Calculated properties

With HSE06, we obtain for monoclinic Cd3 S1 Se2 Te1 Zn1 [Cm, #8] a mean atomic volume of 27.9 Å^3/atom.
Calculations on orthorhombic Nb1 Ni2 [Immm, #71] with MS1 yield a mean atomic volume of 12.7 Å^3/atom.
With r²SCAN, we obtain for Ni3InSn2 [P6/mmm] (+1.5% biaxial strain in the (0001) plane) a mean atomic volume of 17.4 Å^3/atom.
With mBEEF, we obtain for orthorhombic Al1 As2 Ga3 Sb2 [Pmm2, #25] a mean atomic volume of 25.9 Å^3/atom.
Calculations on YGaOSe2 [P4/nmm] with HISS+SOC yield a mean atomic volume of 19.3 Å^3/atom.
With r²SCAN, we obtain for zinc-blende InP [F-43m] a mean atomic volume of 25.7 Å^3/atom. In the lab, it shows a volume of 25.41 Å³/atom (diffraction).
Calculations on monoclinic Br4 O1 Tl1 W1 [C2/m, #12] (ε$_{biax}$ = +1.6% in the (100) plane) with r2SCAN+rVV10 yield a mean atomic volume of 26.4 Å^3/atom.
With LDA, we obtain for BiTeS [C2/m] (+2.4% uniaxial strain along [010]) a mean atomic volume of 29.5 Å^3/atom.
Calculations on cubic H2 Sr1 [Fm$\bar{3}$m, #225] with r²SCAN yield a mean atomic volume of 16.8 Å^3/atom. Experiment gives H2 Sr1 (Pnma) a volume of 14.93 Å³/atom (293 K, diffraction).
With SevenNet-0 (machine-learned potential), we obtain for orthorhombic Ni3 O4 [Cmmm, #65] (remark: not the ground state) a mean atomic volume of 10.3 Å^3/atom.
With PET-OMat-S (machine-learned potential), we obtain for NiZnF4 [I-4] a mean atomic volume of 19.4 Å^3/atom.
With HSE06, we obtain for tetragonal Ru3 V2 Zn1 [P4/mmm, #123] a mean atomic volume of 13.3 Å^3/atom.
With PBEsol, we obtain for MgCdPb2P4 [I-4] a mean atomic volume of 26.4 Å^3/atom.
With PET-OMAD-S (machine-learned potential), we obtain for orthorhombic Ca1 Lu2 O4 [Cmcm, #63] a mean atomic volume of 13.1 Å^3/atom. As measured, Ca1 Lu2 O4 (Pnma) has a volume of 13.29 Å³/atom (diffraction).
Calculations on hexagonal N1 Sc2 [P6$_3$mc, #186] with PET-OMAD-S (machine-learned potential) yield a mean atomic volume of 15.6 Å^3/atom.
Calculations on orthorhombic Mo3 V5 [Cmmm, #65] with AM05 yield a mean atomic volume of 13.8 Å^3/atom.
With r²SCAN, we obtain for AgCuCdSiSe4 [I-4] (+2.4% uniaxial strain along [110]) a mean atomic volume of 24.1 Å^3/atom.
Calculations on rhombohedral Au1 Cs1 F6 [R$\bar{3}$m, #166] (ε$_{biax}$ = -0.5% in the (0001) plane) with r²SCAN yield a mean atomic volume of 18.4 Å^3/atom.
Calculations on monoclinic Ba1 O8 P2 Si1 [C2/m, #12] ([010] axis strained uniaxially by -1%) with r²SCAN yield a mean atomic volume of 12.5 Å^3/atom.
With optB88-vdW, we obtain for tetragonal S1 Se1 Sn2 [I4$_1$/amd, #141] a mean atomic volume of 27.5 Å^3/atom.
With PET-OMat-S (machine-learned potential), we obtain for tetragonal Co1 Zr2 [I4/mcm, #140] a mean atomic volume of 18.5 Å^3/atom. In the lab, Co1 Zr2 (I4/mcm) shows a volume of 18.62 Å³/atom (diffraction).
With HSE06, we obtain for rhombohedral B1 Cl2 K1 O3 Zn2 [R32, #155] a mean atomic volume of 21.2 Å^3/atom.
With HSE12s, we obtain for tetragonal Al1 Mn1 Si1 [P4$_2$/mmc, #131] (remark: doubtful) a mean atomic volume of 17.2 Å^3/atom.
Calculations on Ca2MgPd2 [Immm] (+1.6% biaxial strain in the (001) plane) with r²SCAN yield a mean atomic volume of 23.0 Å^3/atom.